compound	space group	system	functional	volume [Å³ per atom]	expt.
BiSb3Te6	R3m, no. 160	-	optB86b-vdW	33.1	-
Hf7SiO16	P1, no. 1	-	DFT (r2SCAN)	11.2	-
permingeatite (Cu3SbSe4)	-	-	r²SCAN+rVV10	22.3	volume = 22.59 Å³/atom (diffraction)
HfTi2P	Cmcm, no. 63	-	DFT (r2SCAN)	16.5	-
TbAlH6	R-3m, no. 166	-	DFT (r2SCAN)	8.4	-
NbMoS4	Pm, no. 6	-	optB86b-vdW	18.4	-
Hf2ZrGaN	Cmcm, no. 63	-	DFT (r2SCAN)	16.6	-
Ba2WO5	Pnma, no. 62	-	hybrid DFT (HSE06)	15.4	-
Lu2UO6	P2/c, no. 13	-	DFT (r2SCAN)	12.1	-
Ba2InSbO6	Fm-3m, no. 225	-	hybrid DFT (HSE06)	14.2	-
BaAg2Sn2	I4/mmm, no. 139	-	DFT (r2SCAN)	27.1	volume = 26.26 Å³/atom (diffraction)
Hf2TlC	P6_3/mmc, no. 194	-	DFT (r2SCAN)	17.8	-
Ca2MnIr3	R-3m, no. 166	-	DFT (r2SCAN)	17.8	-
La3Ni4Ge4	Immm, no. 71	-	DFT (r2SCAN)	19.3	-
Co5Ru3	Cmmm, no. 65	-	DFT (r2SCAN)	12.2	-
NaPd4Tl6	I-42m	-	DFT (r2SCAN)	23.8	-
Sn5Se7	C2/m, no. 12	-	DFT (r2SCAN)	27.6	-
Sc5Se5S	C2/m, no. 12	-	DFT (r2SCAN)	21.3	-
Zr6O2N	Pnnm, no. 58	-	DFT (r2SCAN)	16.0	-
TlIBr	I4/mmm, no. 139	-	r²SCAN+rVV10	38.2	-
pyrochlore samarium stannate	-	-	DFT (r2SCAN)	13.3	-
germanium(IV) sulfide	Ibam, no. 72	-	r²SCAN+rVV10	25.7	GeS2 (I-42d): volume = 22.88 Å³/atom (diffraction)
HfTiInN	P6_3mc, no. 186	NSP calculation	DFT (r2SCAN)	15.5	-
pavonite (AgBi3S5)	-	-	r²SCAN+rVV10	24.4	volume = 24.46 Å³/atom (diffraction)
GaCrSe3	Pnma, no. 62	-	DFT (r2SCAN)	24.1	volume = 23.41 Å³/atom (diffraction)
HfCoBe	Pnma	-	DFT (r2SCAN)	13.0	-
orthorhombic AIS	-	-	r²SCAN+rVV10	24.3	volume = 24.22 Å³/atom (diffraction)
CeGeSi	I4_1md, no. 109	-	DFT (r2SCAN)	21.8	-
MgCoO2	P4/mmm, no. 123	-	r²SCAN+U	9.5	-
CdMoN2	P6_3/mmc, no. 194	-	DFT (r2SCAN)	11.2	-
Mg2GaSn	Amm2	-	r²SCAN+rVV10	22.4	-
TmZr2Pb	Cmcm, no. 63	-	DFT (r2SCAN)	25.6	-